DFT results

As measured, InSe (R3m) has an optical gap of 2.84 eV (nanostructure, 1 layer, 300 K, Photoluminescence). Calculations on a 2D slab of InSe (indium(II) selenide) (R3m, rhombohedral) (1 layer) with TPSS yield a calculated band gap E_g of 1.82 eV.
With DFT (PBEsol), we obtain for a neutral Sb vacancy (site 1 of 2) in In2PSb (R3m) (32-atom cell) (remark: doubtful: the moment doesn't fit the electron count, so bands are partly filled on this k-mesh) a cell spin magnetic moment of 0.527 μB and a highest spin moment of any atom of 0.047 μB.
Calculations on the point defect Cd_Au in auricupride (AuCu3) (1 in 8) with DFT (PBE) yield a cell length a of 3.793 Å, a ⟨d_NN⟩ (dopant site, 12-fold coordination) of 2.702 Å and a volumetric strain based on volume per atom of 0.647 %.
With PBE+D3(BJ)+SOC, we obtain for the (11-20) surface of CuPt-ordered Ga2PAs (6.0 Å film) an IP of 5.21 eV.
Calculations on the (110) surface of WSnS2Te2 (Imm2, orthorhombic) (5.4 Å film) with revPBE yield an IP of 5.01 eV.
With DFT-LDA, we obtain for the (11-20) surface of PdAu (R-3m) (8.4 Å film) an average nearest-neighbor distance of 2.715 Å, an extent of the slab's atomic coordinates along the surface normal of 6.926 Å and a minimum distance between any two atoms of 2.675 Å.
With DFT (PBE), we obtain for the (110) surface of NbO (Pm-3m) (16.8 Å film) (remark: doubtful: it includes the strain energy of another functional's geometry) a surface energy σ of 2.00 J m⁻².
With DFT (PBE), we obtain for the (11-20) surface of Sn2SSe (R-3m, rhombohedral) (6.3 Å film) an E_vac − E_F of 4.18 eV.
With DFT (PBE), we obtain for ReRu3 (P63/mmc, hexagonal) a density of states within about 0.4 eV of the Fermi energy of 0.687 states/eV per atom.
With r2SCAN meta-GGA, we obtain for the (001) surface of rocksalt lithium bromide (Fm-3m, cubic) (8.3 Å film) an EA of 1.22 eV.
In experiments on the (110) surface of InSb (F-43m), the electron affinity is 4.59 eV (single crystal, (110) face, photoelectric threshold minus gap). With DFT (PBEsol), we obtain for the (110) surface of zincblende indium monoantimonide (13.8 Å film) an EA of 4.03 eV.
With r2SCAN+D3(BJ), we obtain for Al2AsP (P-4m2) an energy of mixing ΔE_mix (reference states: AlAs and AlP, both in space group F-43m) of 6.648 meV atom⁻¹.
Calculations on LaBi3 (Pm-3m, cubic) with PET-MAD-S 1.6 (machine-learned potential) yield a heat of formation of -0.59 eV per atom.
Calculations on KMg2Zn2AsO3 (Amm2, orthorhombic) with WC yield a heat of formation of -1.40 eV per atom.
Calculations on Pd substituting for Cu in Be2Cu (Fd-3m) (12.5% Pd) with DFT (PBEsol) yield a density of states within about 0.4 eV of the Fermi energy of 0.173 states/eV per atom.
Calculations on a sheet of InGaSe2 (R3m) (2 layers) with PBE+D3(BJ) (remark: doubtful) yield an IP of 5.37 eV.
With DFT-LDA, we obtain for ZrRuO4 (Cmmm) a calculated HOMO-LUMO gap of 0.000 eV.
Calculations on the neutral point defect V_O (next to 3 Cu and 1 Zn) in CuZnO2 (P3m1, trigonal) (36-atom cell) with DFT-LDA yield an avg. 1NN radial relaxation around the defect (+ outward, − inward) of 0.471 Å and a max. displacement of host atoms of 0.792 Å.
With DFT (PBEsol), we obtain for MnCoPtNi (Imma) a crystallographic density D_x of 12.69 g/cm3, an average nearest-neighbor distance of 2.544 Å, a cell length a of 5.181 Å, a cell parameter along the b axis of 7.298 Å, a unit-cell parameter c of 5.088 Å and an average distance from Co to its 12 nearest neighbors of 2.572 Å.
Calculations on the (100) surface of PbFBr (P4/nmm) (8.3 Å film) with HSE06@PBE yield a calculated band gap E_g of 4.30 eV.
Calculations on Li2Mg3As2S (P4/mmm, tetragonal) with revPBE+D3(BJ) yield a density of states within about 0.4 eV of the Fermi energy of 0.177 states/eV per atom.
With vdW-DF-cx, we obtain for the neutral point defect H_i in SiO2 (silicon(IV) oxide) (Pna21, orthorhombic) (24-atom cell) a cell spin magnetic moment of 1 μB and a highest spin moment of any atom of 0.760 μB.
Calculations on Bi2FeRuO6 (R3) with DFT (PBEsol) (remark: doubtful: the cell and its end members may not have kept one structure) yield an energy of mixing ΔE_mix (reference states: BiRuO3 and BiFeO3, both in space group R3c) of -2.210 meV atom⁻¹.
Calculations on the (11-20) surface of Li4Ag2PbBi (R3m, rhombohedral) (11.8 Å film) with DFT (PBEsol) yield a surface energy σ of 0.64 J m⁻².